Calculated properties

We ran r²SCAN on Ag2ZnRuO4 (space group P2/m) and found that its formation energy is -0.91 eV/atom.
We ran r²SCAN on ordered Mg0.5Zn2.5Os (space group No. 38) and found that its atomic volume is 14.0 Å3/atom.
When CoFeY (space group No. 74) is calculated with r²SCAN, the mass density is 7.00 g/cc, the E_compound − E_competing phases is 72 meV/atom, the E_coh is 4.58 eV/atom and the total density of states (TDOS) at EF is 0.51 per eV per atom.
When Mn2CaGeN4 (space group No. 14) is calculated with r2SCAN+U, the mass density is 4.89 g/cc and the E_compound − E_competing phases is 69 meV/atom.
When the (111) surface of Ir3Fe (space group No. 217) is calculated with r²SCAN, the surface formation energy is 2.29 J m-2.
When Ba3B2 (space group No. 193) is calculated with r²SCAN (remark: the magnetic order is undecided), the net magnetization is 0.24 Bohr magnetons per atom.
When RuInSrO5 (space group No. 70) is calculated with r²SCAN, the atomic volume is 13.0 Å3/atom.
We ran r2SCAN+rVV10 on ScSbS3 (space group No. 62) and found that its net magnetization is 0.00 Bohr magnetons per atom.
When MoY2N3 (space group No. 12) is calculated with PET-MAD, harmonic, on a structure that the potential relaxed and DFT didn't, the lowest Γ-point optical phonon frequency from a machine-learned potential (negative if imaginary) is 123 cm^-1, the ML-potential frequency of the top Gamma-point phonon excluding the LO shift is 835 cm^-1, the MLIP-predicted frequency of the softest cell-doubling mode (negative for an unstable mode) is 60 cm^-1, the largest imaginary phonon frequency from a machine-learning potential (given as negative, 0 if none) is 0 cm^-1, the upper limit of the phonon spectrum predicted by an ML potential is 837 cm^-1 and the mean phonon frequency ⟨ω⟩ (MLIP) is 312 cm^-1.
When Be2ZnSi3N6 (space group No. 21) is calculated with DD-RSH-CAM with spin-orbit coupling, the calculated bandgap energy is 5.44 eV.
We ran r2SCAN+rVV10 on HfMnBi2S6 (space group No. 14) and found that its calculated bandgap energy is 0.96 eV.
We ran r2SCAN+U on Ti2Si2O7 (space group No. 12) and found that its atomic volume is 11.1 Å3/atom.
We ran r2SCAN+rVV10 on Mo2Mg3O8F2 (space group No. 166) and found that its atomic volume is 14.9 Å3/atom.
We ran PBEsol+DMFT at 600 K with J = 0.45 eV and a fixed double counting, paramagnetic on Pd3CoSe (space group No. 4) (j: 0.45, double counting: fixed, bands: pbesol, kelvin: 600) and found that its band gap of the paramagnetic state from DMFT is 0.0 eV, its DMFT mass renormalization is 2.55, its DMFT Sommerfeld coefficient Cel/T per formula unit is 46.4 mJ/(mol K²), its largest dynamically screened local magnetic moment along a single axis in the paramagnetic phase (DMFT) is 1.05 Bohr magnetons and its largest DMFT instantaneous local moment m_inst along the spin quantisation axis is 1.60 Bohr magnetons.
We ran r²SCAN on Ga2Pt (space group No. 85) and found that its atomic volume is 17.1 Å3/atom. Experiment gives Ga2Pt (Fm-3m) a volume of 17.21 Å³/atom (diffraction).
When BiBaS2F (space group No. 39) is calculated with r²SCAN, the electronic dielectric permittivity εel (r2SCAN meta-GGA) is 7.53.
When RuAg4O5 (space group No. 2) is calculated with r²SCAN, the maximum local magnetic moment is 1.26 Bohr magnetons and the net magnetization is 0.00 T.
We ran r2SCAN+rVV10 on SnPb3Cs6Te (space group No. 186) and found that its net magnetization is 0.00 Bohr magnetons per atom.
When Bi3AgLi8 (space group No. 193) is calculated with HSE06, the calculated Eg^dir is 0.39 eV.
When Pt5Sc4Si3 (space group No. 6) is calculated with r²SCAN, the mass density is 10.13 g/cc, the E_compound − E_competing phases is 73 meV/atom, the E_coh is 6.08 eV/atom and the total density of states (TDOS) at EF is 0.50 per eV per atom.
When MoTaO (space group No. 4) is calculated with r²SCAN, the mass density is 11.31 g/cc, the E_compound − E_competing phases is 106 meV/atom, the E_coh is 6.91 eV/atom and the total density of states (TDOS) at EF is 0.34 per eV per atom.
We ran r2SCAN+U on Ir3Ru2Ti3Si2O20 (space group No. 35) and found that its shear modulus is 128 GPa and its elastic modulus (E) is 331 GPa.
When V4BS8 (space group No. 216) is calculated with r²SCAN, the net magnetization is 0.38 Bohr magnetons per atom.
We ran r²SCAN on VTa3 (space group No. 65) and found that its formation energy is -0.02 eV/atom.